| Crystal | Symmetry | Case | expt. | Theory | Calculated energy gap [eV] |
|---|---|---|---|---|---|
| Bi₂Sb₂Te₃ | R-3m | - | - | r2SCAN+rVV10 | 0.0 |
| Hf3Ti3CoSeS | P-6 | - | - | HISS+SOC | 0.0 |
| CsCoS2 | Immm | - | - | PBEsol+DMFT | 0.0 |
| Mo2CrNiN | P4/mmm | - | - | HSE | 0.0 |
| Mg₆SSeTe₄ | P3m1 | [0001]–[11-20] shear strain: +1.12% | - | mBEEF | 2.7 |
| C₁₂H₁₄Cl₂N₂O₈ | P-1 | at 1.5 GPa | - | HISS | 5.2 |
| Ni₈MoV | P4/m | - | - | HSE | 0.0 |
| YGaSnSi | P4/mmm | +3% biaxial strain in the (110) plane | - | r²SCAN | 0.0 |
| C13H11Br2N2Sb | Cm | +1.6% biaxial strain in the (001) plane, other dimensions held | - | GGA-PBEsol | 2.0 |
| PtMoHfS₆ | P3m1 | - | - | vdW-DF3-opt2 | 0.0 |
| Ti₃Y₅N₈ | R-3m | - | - | PBEsol+DMFT | 0.0 |
| BaTi2O5 | Pnma | -0.8% uniaxial strain along [010] | BaTi2O5 (C2): optical gap 3.4 eV (roughly, at an unstated temperature, from the optical absorption edge, on a single crystal) | HSE | 4.5 |
| Zr₃SnPb₂O₉ | P4/mmm | - | - | PBE0 | 3.8 |
| MnZrTe₄ | P-3m1 | at the lattice parameters of TiMnTe₄ | - | HSE | 0.0 |
| PbCdSSe | R3m | - | - | PBE0 | 2.3 |
| Ba3TaTi2O9 | P-3m1 | - | - | r²SCAN | 0.0 |